First-principles data

GGA-PBEsol run on Y4SeS3Te2 [C2] finished: volume = 29.6 Å^3/atom
HSE run on Na3Sr3Sb2Bi [P-62m] finished: E_form = -0.93 eV atom⁻¹
r²SCAN run on ZrGe5N8 [I-4], neutral germanium vacancy (V_Ge) (site 1 of 2), 28 atoms per supercell finished: total magnetization of the cell = 4 μ_B, maximum site-projected spin moment = 0.660 μ_B
DFT-LDA run on AlVNb2O8 [Cm] (remark: doubtful: it includes the strain energy of another functional's geometry) finished: E_form = -3.06 eV atom⁻¹
r²SCAN+rVV10 run on Ni4Rh5 [I4/mmm] finished: electronic DOS in a window of about ±0.2 eV centered on the Fermi energy = 1.066 states/eV per atom, spin polarisation in the vicinity of the Fermi level = -10.77 %, maximum site-projected spin moment = 0.930 μ_B
HISS+SOC run on Mo2WVSi8(010) surface [Cmm2], t_film = 7.8 Å (remark: doubtful: it includes the strain energy of another functional's geometry) finished: surface energy per unit area = 2.73 J/m²
HSE run on Al2CoRh(110) surface [Fm-3m], t_film = 16.4 Å finished: vacuum work function = 4.85 eV
r²SCAN run on CuPt3Sc2Si4 [P-4m2], cobalt replacing platinum (Co_Pt) (12-fold site), on 1 of 12 sublattice sites finished: lattice parameter a = 3.883 Å, lattice parameter c = 10.41 Å, mean distance between the dopant and its 12 nearest neighbours = 2.688 Å, volume change per atom = -1.097 %
r²SCAN run on Rb2As3 [Fmmm], neutral arsenic vacancy (V_As) (site 2 of 2), As-rich limit, 30-atom supercell finished: ΔE_f = 1.28 eV
GGA-PBEsol run on Zr2PtNi2 [P4/mbm], (100) surface, 6.9 Å film finished: electronic DOS in a window of about ±0.2 eV centered on the Fermi energy = 0.775 states/eV per atom
HSE run on SnGeTe2 [Pmc21], sheet, 2 layers (remark: doubtful: the cells may differ in a second way, such as a distortion that only some of them made, so their differences needn't come from the stated change) finished: valence band maximum below the vacuum level = 3.93 eV
r²SCAN run on Ni4YCaSi4 [Cmmm], gold replacing nickel (Au_Ni), on 1 of 12 sublattice sites finished: lattice parameter a = 5.617 Å, unit cell dimension b = 5.636 Å, lattice parameter c = 9.634 Å, mean distance between the dopant and its 4 nearest neighbours = 2.458 Å, volume change per atom = 1.855 %
GGA-PBEsol run on Pd3Co5 [I4/mmm] finished: second-order elastic constant C13 = 164.9 GPa, second-order elastic constant C33 = 305.6 GPa, second-order elastic constant C44 = 142.9 GPa, maximum site-projected spin moment = 1.850 μ_B, ν_VRH = 0.286
HSE run on pyrite PdSe2(010) surface, t_film = 9.0 Å finished: calculated bandgap = 0.00 eV [experiment: bulk PdSe2 (layered pentagonal, Pbca): band gap 0.49 eV (300 K, photoconductor spectral response)]
r²SCAN run on Ca2La3Ir2 [C2/m], (110) surface, 7.5 Å film finished: calculated bandgap = 0.00 eV
HSE run on Hf2ZrTiO8 [P-42m], V substituting for Ti, 1 in 4 finished: calculated widest gap in the density of states around E_F = 2.766 eV, calculated E_LUMO − E_HOMO = 2.766 eV, total magnetization of the cell = 1 μ_B, maximum site-projected spin moment = 0.828 μ_B